First-principles data

[r²SCAN+SOC] TaFeNi2 [P4/mmm]: D(E) averaged from about 0.2 eV below to about 0.2 eV above EF = 0.529 states/eV per atom, largest single-site spin moment (m_max) = 1.548 Bohr magnetons, largest single-atom μ_orb (magnitude) = 0.055 Bohr magnetons
[DFT-PBEsol] Fe9Ge [C2/m, #12], no spin (remark: doubtful: the cells may differ in a second way, such as a distortion that only some of them made, so their differences needn't come from the stated change): D(E) averaged from about 0.2 eV below to about 0.2 eV above EF = 1.143 states/eV per atom, ΔE relative to the FM-initialized calculation = 154.7 meV per Fe atom
[DFT-PBEsol] alpha-NiS, -2.25% biaxial strain in the (0001) plane, other dimensions held: D(E) averaged from about 0.2 eV below to about 0.2 eV above EF = 0.594 states/eV per atom, ΔE vs. the undeformed cell = 15.95 meV per atom, mean biaxial stress (tension positive) = -9.131 GPa
[DFT-r2SCAN] Pd2NiSn [P4/mmm, #123] (remark: doubtful: the average over energy may be far from the value at the Fermi level itself, and can even change the other way): D(E) averaged from about 0.2 eV below to about 0.2 eV above EF = 0.433 states/eV per atom
[DFT-HSE06] Ru3Mo4 [I4/mmm, #139]: D(E) averaged from about 0.2 eV below to about 0.2 eV above EF = 0.800 states/eV per atom
[DFT-HSE06] C15 HfW2 [Fd-3m], on the lattice of TaW2: D(E) averaged from about 0.2 eV below to about 0.2 eV above EF = 0.297 states/eV per atom
[DFT-PBEsol] Y2SnC [P6_3/mmc, #194]: D(E) averaged from about 0.2 eV below to about 0.2 eV above EF = 0.395 states/eV per atom, G_Hill = 53.22 GPa, polycrystalline Young's modulus (Hill) = 131.9 GPa, C11 = 155.5 GPa, C12 = 50.00 GPa, C13 = 46.34 GPa
[DFT-PBEsol] Cu4Rh [I4/m]: D(E) averaged from about 0.2 eV below to about 0.2 eV above EF = 0.488 states/eV per atom
[DFT (LDA)] PdTe6Br2 [P-1, #2]: D(E) averaged from about 0.2 eV below to about 0.2 eV above EF = 0.278 states/eV per atom
[optPBE-vdW] MnFePt2Ni4 [Pmm2, #25]: D(E) averaged from about 0.2 eV below to about 0.2 eV above EF = 0.818 states/eV per atom, spin polarization near the Fermi level = -26.92 %, largest single-site spin moment (m_max) = 3.435 Bohr magnetons
[rev-vdW-DF2] MgZr4N5 [Immm, #71]: D(E) averaged from about 0.2 eV below to about 0.2 eV above EF = 0.239 states/eV per atom
[WC] LaPb [Pm-3m], on the lattice of LaIn: D(E) averaged from about 0.2 eV below to about 0.2 eV above EF = 1.392 states/eV per atom, avg. Fermi velocity vF = 3.985 10⁵ m/s, C11 = 8.47 GPa, C12 = 94.84 GPa, C44 = 0.69 GPa
[GAM] Al3MoRu2 [P4/mmm, #123]: D(E) averaged from about 0.2 eV below to about 0.2 eV above EF = 0.704 states/eV per atom, G_Hill = 106.4 GPa, polycrystalline Young's modulus (Hill) = 269.2 GPa, C11 = 295.5 GPa, C12 = 142.1 GPa, C13 = 145.0 GPa
[DFT-PBEsol] Li3Cu7 [C2/m]: D(E) averaged from about 0.2 eV below to about 0.2 eV above EF = 0.314 states/eV per atom
[DFT-r2SCAN] CaGe2P2 [R-3m, #166]: D(E) averaged from about 0.2 eV below to about 0.2 eV above EF = 0.066 states/eV per atom
[DFT (LDA)] YRhP [I41md]: D(E) averaged from about 0.2 eV below to about 0.2 eV above EF = 0.492 states/eV per atom
[DFT-PBEsol] Fe2Pt5Zn [I4/mmm]: D(E) averaged from about 0.2 eV below to about 0.2 eV above EF = 0.784 states/eV per atom, spin polarization near the Fermi level = 4.64 %, largest single-site spin moment (m_max) = 2.910 Bohr magnetons
[DFT (LDA)] AgAu [R-3m, #166]: D(E) averaged from about 0.2 eV below to about 0.2 eV above EF = 0.273 states/eV per atom, avg. Fermi velocity vF = 13.41 10⁵ m/s
[optB86b-vdW] Pt2Mo-type VNi2 [Immm, #71], +3.6% biaxial strain in the (001) plane: D(E) averaged from about 0.2 eV below to about 0.2 eV above EF = 0.964 states/eV per atom, avg. Fermi velocity vF = 3.218 10⁵ m/s
[TPSS] Ta2Se [P4/nmm, #129], -3% biaxial strain in the (001) plane: D(E) averaged from about 0.2 eV below to about 0.2 eV above EF = 0.739 states/eV per atom
[DFT-r2SCAN] HfAg4Zn [F-43m, #216], on the lattice of HfLi4Zn: D(E) averaged from about 0.2 eV below to about 0.2 eV above EF = 0.249 states/eV per atom
[SOGGA] double perovskite Ba2FeMoO6, -1.6% biaxial strain in the (110) plane: D(E) averaged from about 0.2 eV below to about 0.2 eV above EF = 0.184 states/eV per atom, spin polarization near the Fermi level = -99.97 %, largest single-site spin moment (m_max) = 3.700 Bohr magnetons; vs measured: Ba2FeMoO6 (Fm-3m): ordered moment = 4.1 μB (for Fe, give or take 0.1, at 10 K, by neutron diffraction, on a powder)
[r²SCAN+SOC] Y2IrPd3 [R-3m], at 8 GPa: D(E) averaged from about 0.2 eV below to about 0.2 eV above EF = 0.724 states/eV per atom
[DFT-PBEsol] hexagonal Ti3Sn, +1% biaxial strain in the (0001) plane (remark: doubtful: the average over energy may be far from the value at the Fermi level itself, and can even change the other way): D(E) averaged from about 0.2 eV below to about 0.2 eV above EF = 1.093 states/eV per atom